| crystal | symmetry | theory | remark | formation energy [eV/atom] | experiment |
|---|---|---|---|---|---|
| Zn3HgS3Se | Amm2 | r2SCAN meta-GGA | - | -0.74 | - |
| Pd2ZrLaGe2 | No. 164 | r2SCAN meta-GGA | - | -0.96 | - |
| Ag5Na7Sb4O16 | No. 3 | r2SCAN meta-GGA | - | -1.40 | - |
| InLi6Ba2 | No. 164 | r²SCAN+D4+SOC | - | -0.12 | - |
| Cu3AsS4 | No. 7 | rMS-RPBEl | doubtful: it includes the strain energy of another functional's geometry | -0.01 | Cu3AsS4 (enargite, Pmn21): formation enthalpy = -179 kJ/mol (298.15 K) |
| In3La4 | No. 148 | DFT-LDA | doubtful: it includes the strain energy of another functional's geometry | -0.47 | - |
| Zr4Sr4O11 | No. 38 | DFT (PBEsol) | - | -3.23 | - |
| Ga3InN3As | No. 160 | HSE06 hybrid DFT | doubtful: it includes the strain energy of another functional's geometry | -0.28 | - |
| AlPt2Ti | No. 225 | DFT (PBEsol) | - | -0.93 | - |
| Cu4TeSeS6 | P1 | DFT-LDA | doubtful: it includes the strain energy of another functional's geometry | -0.16 | - |
| Al4Zr5 | No. 193 | r²SCAN+D3(BJ)-ATM | - | -0.46 | formation enthalpy = -468 kJ/mol (Knudsen effusion) |
| Cd2Sn2PbTe5 | No. 107 | r²SCAN-L | doubtful: it includes the strain energy of another functional's geometry | -0.35 | - |